{"compound": "hafnium monosilicide", "space_group": "Cmcm", "experiment": "HfSi (Pnma): volume 16.97 Å³/atom (diffraction)", "method": "HISS", "volume per atom [Å^3/atom]": 17}
{"compound": "ZrTe2S6", "space_group": "C2/m", "system": "-3% biaxial strain in the (001) plane", "method": "PET-OMat-S+D3(BJ) (machine-learned potential)", "volume per atom [Å^3/atom]": 23}
{"compound": "CuAlI4", "space_group": "I-4", "method": "PBEsol", "volume per atom [Å^3/atom]": 36}
{"compound": "lithia", "space_group": "P42/mnm", "system": "+1% biaxial strain in the (001) plane", "experiment": "unstrained Li2O (Fm-3m): volume 8.23 Å³/atom (diffraction)", "method": "WC", "volume per atom [Å^3/atom]": 10}
{"compound": "TiMo3Si2C6", "space_group": "P3m1", "system": "-1.5% uniaxial strain along [0001]", "method": "r2SCAN-L", "volume per atom [Å^3/atom]": 12}
{"compound": "In2TeSe", "space_group": "P4mm", "method": "HSE06", "volume per atom [Å^3/atom]": 29}
{"compound": "CoNi3", "space_group": "I4/mmm", "method": "EAM (force field)", "volume per atom [Å^3/atom]": 11}
{"compound": "AsTe2", "space_group": "C2/m", "method": "PBEsol", "volume per atom [Å^3/atom]": 27}
{"compound": "cubic germanium monoselenide", "experiment": "GeSe (Pnma): volume 22.91 Å³/atom (diffraction)", "method": "r2SCAN", "volume per atom [Å^3/atom]": 22}
{"compound": "MgCu2SiSe4", "space_group": "Pmn21", "system": "-1.2% uniaxial strain along [010]", "experiment": "unstrained MgCu2SiSe4 (Pmn21): volume 21.98 Å³/atom (293 K, diffraction)", "method": "r2SCAN+D3(BJ)-ATM", "volume per atom [Å^3/atom]": 22}
{"compound": "wurtzite-derived Zn3MoN4", "system": "-1% biaxial strain in the (001) plane", "experiment": "unstrained Zn3MoN4 (Pmn21): volume 12.33 Å³/atom (295 K, diffraction)", "method": "PET-OMat-S (machine-learned potential)", "volume per atom [Å^3/atom]": 12}
{"compound": "AlBN2", "space_group": "P-4m2", "system": "at 2 GPa", "method": "SCAN", "volume per atom [Å^3/atom]": 8}
{"compound": "Ag2CdGeTe2Se2", "space_group": "C2", "system": "+1.5% biaxial strain in the (100) plane", "method": "HSE06", "volume per atom [Å^3/atom]": 30}
{"compound": "Mo6PtIr", "space_group": "Pm-3", "method": "PET-OMAD-S (machine-learned potential)", "volume per atom [Å^3/atom]": 15}
{"compound": "Cs3NaS", "space_group": "Pm-3m", "method": "PBEsol", "volume per atom [Å^3/atom]": 61}
{"compound": "BeCdSn2As4", "space_group": "I-4", "method": "PET-OMAD-S (machine-learned potential)", "volume per atom [Å^3/atom]": 25}
{"compound": "YHfN", "space_group": "P-6m2", "method": "HSE06", "volume per atom [Å^3/atom]": 18}
{"compound": "MgFeNi2C", "space_group": "P4/mmm", "method": "PET-OMat-S (machine-learned potential)", "volume per atom [Å^3/atom]": 11}
{"compound": "TiRh2Zn", "space_group": "Fm-3m", "method": "r2SCAN+D3(BJ)-ATM", "volume per atom [Å^3/atom]": 14}
{"compound": "aluminium", "space_group": "R-3m", "experiment": "Al (Fm-3m): volume 16.60 Å³/atom (diffraction)", "method": "PBEsol", "volume per atom [Å^3/atom]": 23}
{"compound": "Ag2Au", "space_group": "I4/mmm", "system": "+2% biaxial strain in the (001) plane", "method": "HSEsol+SOC", "volume per atom [Å^3/atom]": 17}
{"compound": "Cs2RhClBr5", "space_group": "I4mm", "method": "OFR2", "volume per atom [Å^3/atom]": 31}
{"compound": "AgHg2GaS4", "space_group": "I-42m", "method": "r2SCAN", "volume per atom [Å^3/atom]": 24}
{"compound": "Si7C", "space_group": "I-42m", "system": "at 7.5 GPa", "method": "PET-OMat-S (machine-learned potential)", "volume per atom [Å^3/atom]": 16}